Simulation summary

When Ti2WGe2Si4 (space group C222) is calculated with DFT (LDA), the V/N is 13.9 A^3/atom.

We ran DFT-r2SCAN on Pt9CdIn2 (space group P-3m1) and found that its V/N is 16.1 A^3/atom.

When Fe2RuV5 (space group Cmmm, no. 65) is calculated with DFT-r2SCAN (remark: doubtful: the cells may be in different spin or electronic states, so their differences needn't come from the stated change), the V/N is 12.8 A^3/atom.

We ran DFT-PBEsol on SnGe9 (space group R3m) and found that its V/N is 24.0 A^3/atom.

We ran HISS on MoSi8TaW2 (space group Cmmm, no. 65) and found that its V/N is 13.4 A^3/atom.

When GeSeSn3Te3 (space group Amm2, no. 38) is calculated with DFT-PBEsol, the V/N is 29.0 A^3/atom.

When AuRh2Zr (space group P4/mmm, no. 123) is calculated with DFT-PBEsol, the V/N is 15.6 A^3/atom.

We ran optB88-vdW on LaPtSb (space group F-43m) and found that its V/N is 27.5 A^3/atom.

We ran DFT (LDA) on pyrite FeS2 (space group Pa-3) (at 15 GPa) and found that its V/N is 11.6 A^3/atom. As measured, FeS2 (Pa-3) at ambient pressure has a volume of 13.25 Å³/atom (diffraction).

When PdCl3F (space group Cm) is calculated with r²SCAN+SOC, the V/N is 20.3 A^3/atom.

When S2SeZn3 (space group R3m, no. 160) (+3% equibiaxial strain in (0001)) is calculated with DFT-PBEsol, the V/N is 21.0 A^3/atom.

When Cu3GeLa4 (space group Pmm2, no. 25) is calculated with PET-MAD-S 1.6 (machine-learned potential), the V/N is 25.2 A^3/atom.

When indium(II) sulfide (space group C2/m, no. 12) is calculated with PBEsol+D3(BJ), the V/N is 25.1 A^3/atom. When InS (Pnnm) is measured, the volume is 23.29 Å³/atom (diffraction).

When ZnYSn2 (space group I4/mmm) is calculated with DFT-r2SCAN, the V/N is 23.2 A^3/atom.

When Al3AsIn2P4 (space group R3m, no. 160) is calculated with HISS, the V/N is 22.7 A^3/atom.

When CsNaO2Pd (space group C2/m, no. 12) is calculated with HISS, the V/N is 19.2 A^3/atom.